We ran PW91 on cubic V6AuSi (Pm-3) and found that its density of states within about 0.2 eV of the Fermi energy is 1.822 states/eV per atom and its maximum site-projected spin moment is 0.000 μ_B. We ran PBE on a nanosheet of GaSbBr6 (ε_biax = +1.5% in plane) and found that its conduction band minimum below the vacuum level is 4.5 eV. Measurements on Te2P2O9 (Cc) find a = 5.382, b = 13.699, c = 9.587 Å (single crystal, 298 K, single-crystal X-ray diffraction, on the paper's own axes). We ran PBEsol on monoclinic Te2P2O9 (Cc) (+1% strain applied along the [100] axis) and found that its unit cell dimension a is 5.432 angstrom, its lattice parameter b is 13.60 angstrom, its lattice parameter c is 9.609 angstrom, its density ρ is 4.434 g/cm^3, its mean nearest-neighbour distance is 1.640 angstrom and its smallest first-neighbour distance of oxygen is 1.552 angstrom. We ran PBEsol on CsRbSnF6 (P3m1) (+1% biaxial strain in the (10-10) plane) and found that its strain energy per atom is 0.068 meV per atom and its direction-averaged in-plane stress σ_ip (positive for tension) is 0.366 GPa. When rhombohedral YInGa2O6 (R3) is calculated with PBEsol, the density ρ is 6.498 g/cm^3, the mean nearest-neighbour distance is 1.990 angstrom, the unit cell dimension a is 5.330 angstrom, the lattice parameter c is 13.69 angstrom and the mean bond length between the Y site and its 6 nearest neighbours is 2.283 angstrom. We ran rev-vdW-DF2 on rhombohedral PbAs2S2Te2 (R3m) and found that its formation energy per atom is 0.0 eV/atom. When orthorhombic In4PAsSb2 (Pmm2) is calculated with PET-OMat-S (machine-learned potential) (remark: without LO-TO splitting), the highest Γ-point phonon frequency is 265 cm⁻¹. When In2Ga2SeTe3 (Fmm2) is calculated with PBE, the d_max from Se to its first coordination shell is 2.466 angstrom. Measurements on unstrained LiCl (rock-salt, Fm-3m) find a band gap of 9.5 eV (approximate). When rock-salt lithium chloride (-1.6% strain applied along the [001] axis) is calculated with HSE06@PBE, the theoretical minimum direct band gap is 7.911 eV. We ran PW91 on Co2Ni2Al3 (R-3m) (-1.2% biaxial strain in the (0001) plane) and found that its net magnetic moment μ is 0.4 μB per atom. When trigonal InGa3Te4 (P3m1) (under uniaxial strain of +2% in the [1-100] direction, other dimensions fixed) is calculated with HSE06@PBE, the theoretical minimum direct band gap is 0.618 eV. We ran LDA on BaSrTiSnO6 (Pmmm) (-1.2% biaxial strain in the (100) plane) and found that its theoretical band-gap energy is 2.9 eV.